Simulation summary

Cu₃Mo in #221 was studied in AM05 (remark: not the ground state), where its volume equals 12.7 Å^3/atom.
Mo₂Ta₃Nb₄ in #164 (in the Nb₄W₃Mo₂ lattice) was studied in r2SCAN, where its mean nearest-neighbour (NN) spacing equals 2.772 Å and its average first-shell bond length around the Ta site equals 2.930 Å.
Within PBEsol, hexagonal MnCoGe in P63/mmc is found to have a density of states within about 0.2 eV of the Fermi energy of 0.759 states/eV per atom, a spin polarisation in the vicinity of the Fermi level of -7.34 % and a largest local spin magnetic moment μ_spin of 2.451 μ_B. When MnCoGe (P63/mmc) is measured, the ordered moment is 2.4 μB (hexagonal Ni2In-type, for Mn, NMR).
MgS in #136 (at a pressure of 2 GPa) was studied in PBEsol+D3, where its volume equals 22.1 Å^3/atom. In the lab, MgS (Fm-3m) at ambient pressure shows a volume of 17.61 Å³/atom (diffraction).
B₇P₂N₃Sb₂ in #160 was studied in r2SCAN (remark: without LO-TO splitting), where its top zone-centre optical mode equals 1125 cm⁻¹.
Within PET-OMat-S (machine-learned potential), MgSrAsCl in #160 (remark: doubtful: the cell is unstable against strain in DFT) is found to have a C11 of 62.80 GPa, a C12 of 13.35 GPa, a C13 of 1.33 GPa, a C33 of 15.82 GPa and a C44 of -3.88 GPa.
Within PET-OMat-S (machine-learned potential), RbTlBa2Br6 in R3 is found to have a VRH shear modulus G of 4.19 GPa, a Hill Young's modulus EH of 11.41 GPa, a C11 of 21.00 GPa, a C12 of 13.42 GPa, a C13 of 11.16 GPa and a C33 of 15.06 GPa.
Within PBEsol, MnZrCa₂O₆ in #225 (remark: not the ground state) is found to have a Poisson's ratio from the Hill-averaged bulk and shear moduli of 0.375.
IrRb₄O₄ in #12 (in the Cs₄IrO₄ lattice) was studied in r2SCAN, where its mean nearest-neighbour (NN) spacing equals 2.338 Å and its average first-shell bond length around the Rb site equals 2.996 Å.
ZrSc₂Ba₃O₉ in #164 ((112̄0)-plane biaxial strain: +4.5%) was studied in PBEsol, where its volume equals 15.2 Å^3/atom.
MgTiNi2 in Fm-3m was studied in HSE06, where its theoretical band gap equals 0.00 eV.
AlZn₂MgCa in #119 was studied in r2SCAN, where its density of states within about 0.2 eV of the Fermi energy equals 0.462 states/eV per atom.
Cu₃In₂KP₂ in #166 was studied in r2SCAN, where its volume equals 20.4 Å^3/atom.
Within vdW-DF3-opt1, CdMg₃O₄ in #156 is found to have an average electron effective mass of 0.33 m₀.
Within r2SCAN, ZnCu₂SiSe₂Te₂ in #42 (+2% strain applied along the [001] axis) (remark: without LO-TO splitting) is found to have a top zone-centre optical mode of 371 cm⁻¹.
Mg2CdZn2Te5 in Imm2 was studied in r2SCAN, where its lowest zone-center optical phonon frequency (negative if imaginary) equals 32.43 cm⁻¹, its lattice thermal conductivity (κxx + κyy + κzz)/3 at room temperature equals 6.049 W/(m·K) and its average lattice thermal conductivity of the isotopically pure crystal at room temperature equals 6.237 W/(m·K).
Within HSE06, LaW2Al4 in I4/mmm is found to have a formation energy from the elements of -0.24 eV atom⁻¹.
AlGa₃PN₃ in #6 (+0.8% strain applied along the [100] axis) was studied in HISS, where its theoretical direct band gap equals 1.332 eV, its strain energy per atom equals 0.820 meV atom⁻¹ and its tension-positive uniaxial stress equals 2.569 GPa.
Within PET-OMAD-S (machine-learned potential), Pb4SSe3 in P4/mmm is found to have a formation energy from the elements of -0.53 eV atom⁻¹.
Within r²SCAN+D3(BJ)-ATM, Rb₅CsC₂O₆F₂ in #6 (remark: doubtful) is found to have a directionally averaged hole effective mass (harmonic mean) of 4.959 m₀.
Within HSEsol, AuRb₂Br in #225 is found to have an average electron effective mass of 0.46 m₀.
Within r²SCANh, Ca₂Sr₂AsS₂Cl in #44 is found to have a theoretical band gap of 1.97 eV.
Al₆Zn₂Ru in #189 was studied in r2SCAN, where its density of states within about 0.2 eV of the Fermi energy equals 0.356 states/eV per atom.
Within r²SCAN+D3(BJ)-ATM, PdNaO₆Br in #149 is found to have a formation energy from the elements of -0.33 eV atom⁻¹.